Computed values

Q: What does DFT (r2SCAN) give for rhombohedral ZnIrH6 in R-3, #148?
A: The near-Fermi-level density of states (DOS, window half-width ≈ 0.2 eV) is 0.176 states/eV per atom.

Task: estimate the optB86b-vdW result for ζ-niobia.
Answer: calculated lowest direct bandgap 2.719 eV
As measured, Nb2O5 (orthorhombic T-phase, Pbam) has a band gap of 3.42 eV (powder, UV-vis spectroscopy).

Task: estimate the GAM result for rhombohedral In3Al4AsP6 in R3m, #160 (remark: doubtful: it includes the strain energy of another functional's geometry).
Answer: formation energy per atom 0.02 eV/atom

Task: estimate the PBEsol+DMFT result for trigonal SnTaVS6 in P-31m, #162 (remark: not the ground state).
Answer: calculated Eg 0.00 eV

Task: estimate the DFT (r2SCAN) result for rhombohedral ordered Na0.8Li0.2I in R-3m, #166.
Answer: calculated Eg 4.56 eV

Q: What does DFT (r2SCAN) give for cubic Cs2KVBr6 in Fm-3m, #225?
A: The calculated density is 3.838 g/cm3, the ⟨dNN⟩ is 2.895 Å, the a-axis length is 11.31 Å and the Br-site bond distance averaged over the first neighbor shell is 2.546 Å.

Q: What does r2SCANh give for cubic Rb2LiRhF6 in Fm-3m, #225?
A: The calculated Eg is 3.75 eV.

Q: What does DFT (PBEsol) give for tetragonal VMoCo8 in P4/m, #83?
A: The bulk modulus K is 233 GPa.

Q: What does DFT (r2SCAN) give for orthorhombic La2Pd3Au4 in Fmmm, #69 (under biaxial strain of -3% in the (100) plane, other dimensions fixed)?
A: The near-Fermi-level density of states (DOS, window half-width ≈ 0.2 eV) is 0.373 states/eV per atom, the E(ε) − E(0) is 35.75 meV/atom and the mean in-plane stress σ∥ (positive = tensile) is -10.30 GPa.

Q: What does DFT (LDA) give for corundum-type indium sulphide (remark: doubtful: the gap is so narrow that the bands may be inverted)?
A: The mh* (harmonic average over directions) is 0.666 m_e.

Task: estimate the optB88-vdW result for cubic Cs2RbAgF6 in Fm-3m, #225 (remark: doubtful: the average over energy may be far from the value at the Fermi level itself, and can even change the other way).
Answer: near-Fermi-level density of states (DOS, window half-width ≈ 0.2 eV) 0.981 states/eV per atom

Task: estimate the DFT (r2SCAN) result for Mn2SiGe in P21.
Answer: longitudinal wave velocity of the polycrystalline aggregate 6.138 km/s, transverse acoustic velocity vT in polycrystalline form 3.635 km/s and ΘD (elastic) 514.4 K